Calculated properties

beta-YAl3 was studied in HSE06, where its density of electronic states g(E) within roughly 0.4 eV on either side of the Fermi level equals 0.289 states/eV per atom.

cubic BaFeO3 (Pm-3m) was studied in HSE06, where its atomic volume equals 12 Å3/atom. In experiments on BaFeO3 (R3m), the volume is 13.08 Å³/atom (293 K, diffraction).

Within LDA, Co3PtN (Pm-3m) (-2% biaxial strain in the (001) plane) is found to have a density of electronic states g(E) within roughly 0.2 eV on either side of the Fermi level of 1.069 states/eV per atom, a spin polarisation near the Fermi level of -63.89 % and a largest atomic spin magnetic moment of 1.479 μ_B.

Within r²SCAN, Pb3Mg2S5 (R-3m) is found to have a directionally averaged hole effective mass (harmonic mean) of 0.287 m₀.

Within r²SCAN, CaAl2S4 (I422) is found to have a theoretical direct gap Eg,dir of 4.150 eV. In experiments on CaAl2S4 (Fddd), the band gap is 4.83 eV (single crystal, 13 K, optical absorption).

Mg3BN3 (P4/mmm) was studied in LDA, where its lowest Γ-point phonon frequency excluding acoustic modes (imaginary reported as negative) equals 144.1 cm^-1.

Within PBEsol, AgBiOSe (P4/nmm) ((110) plane strained biaxially by +3%) is found to have an E_strained − E_unstrained of 14.49 meV atom⁻¹ and a direction-averaged in-plane stress σip (positive for tension) of 3.962 GPa.

Sn5SSe2Te2 (R3m) was studied in PET-OMat-S (machine-learned potential), where its formation energy equals -0.4 eV/atom.

Y6C3Se2S (C2/m) was studied in r2SCAN+SOC, where its atomic volume equals 20 Å3/atom.

Ga5SbAs4 (I-4m2) was studied in PBEsol, where its atomic volume equals 24 Å3/atom.

Within TM, L21 MnCo2Sb is found to have a magnetic moment of 1.5 μB/atom.

TiHf2NbC2 (Pm) was studied in PBEsol (remark: without LO-TO splitting), where its highest optical phonon frequency at Γ equals 665 cm^-1.

Y2CuAgSn (Amm2) (external pressure of 6 GPa) was studied in r²SCAN (remark: without LO-TO splitting), where its highest optical phonon frequency at Γ equals 208 cm^-1.

In4Al2PSb5 (P3m1) ((0001) plane strained biaxially by +3%) was studied in GAM (remark: without LO-TO splitting), where its highest optical phonon frequency at Γ equals 305 cm^-1.

Within PBEsol, LaSi2Sb (P4/mmm) is found to have a frequency of the highest optical mode at Γ in the computed cell of 235.7 cm^-1.

Within PBEsol+SOC, SrNiF6 (R-3m) ((11-20) plane strained biaxially by -3%) is found to have a theoretical energy band gap of 1.4 eV.

CaNi3ZnAl (P2/m) was studied in vdW-DF, where its atomic volume equals 16 Å3/atom.

Ti2Nb4NiRu5 (I4/mmm) was studied in BEEF-vdW, where its atomic volume equals 15 Å3/atom.

HfNb2WO10 (P4mm) was studied in PBEsol, where its theoretical energy band gap equals 1.4 eV.

Hg6S2SeTe3 (P3m1) was studied in r²SCAN (remark: without LO-TO splitting), where its highest optical phonon frequency at Γ equals 250 cm^-1.

Within LC-ωPBE, Li2SnSSe2 (Imm2) is found to have a theoretical energy band gap of 6.6 eV.

LaYSe3 (Fdd2) was studied in PET-OMAD-S (machine-learned potential), where its transverse elastic wave velocity in the polycrystal equals 1.738 km s⁻¹ and its θD from the mean sound velocity equals 184.1 K.

Within r²SCAN, YbCd2Sb2 (P-3m1) is found to have an a-axis lattice constant of 4.683 Å, a unit cell dimension c of 7.488 Å, a crystal density of 7.488 g cm⁻³ and a nearest-neighbor distance averaged over all atoms of 2.952 Å. When it is measured, a = 4.651 Å (single crystal, single-crystal X-ray diffraction).

CaZnBr2 (R-3m) was studied in PBEsol (remark: without LO-TO splitting), where its highest optical phonon frequency at Γ equals 242 cm^-1.

ScNbGa (P4/nmm) was studied in r²SCAN, where its density of electronic states g(E) within roughly 0.2 eV on either side of the Fermi level equals 0.449 states/eV per atom, its Drude plasma energy ħω_p averaged over directions equals 3.828 eV, its free-carrier plasma energy in the ab plane equals 4.623 eV, its Drude plasma energy ħω_p along the c axis equals 1.098 eV, its product of resistivity and electron mean free path, averaged over directions equals 20.38 10⁻¹⁶ Ω m² and its basal-plane ρλ equals 14.11 10⁻¹⁶ Ω m².

Within rVV10, AsS2 (C2/m) is found to have a theoretical direct gap Eg,dir of 1.311 eV.

scheelite-type CaMoO4 (I41/a) ((001) plane strained biaxially by +2%) was studied in optB86b-vdW+U, where its atomic volume equals 13 Å3/atom. Measurements on unstrained CaMoO4 (I41/a) find a volume of 12.99 Å³/atom (298 K, diffraction).

Sn2C (I-4m2) was studied in HSE06 (remark: without LO-TO splitting), where its highest optical phonon frequency at Γ equals 642 cm^-1.

Ba2SrPbTe2S2 (P2/m) was studied in v2-sregTM (remark: doubtful), where its me* equals 0.47 m₀.

RbHCl2 (I4/mcm) was studied in HSE06, where its theoretical energy band gap equals 6.7 eV.

Pt8Ag (I4/mmm) was studied in WC (remark: doubtful: it includes the strain energy of another functional's geometry), where its formation energy equals 0.0 eV/atom.

Within HSE12s, Mn3BiI3 (Pm) (constrained to the Zn3BiI3 lattice) is found to have a largest atomic spin magnetic moment of 4.752 μ_B.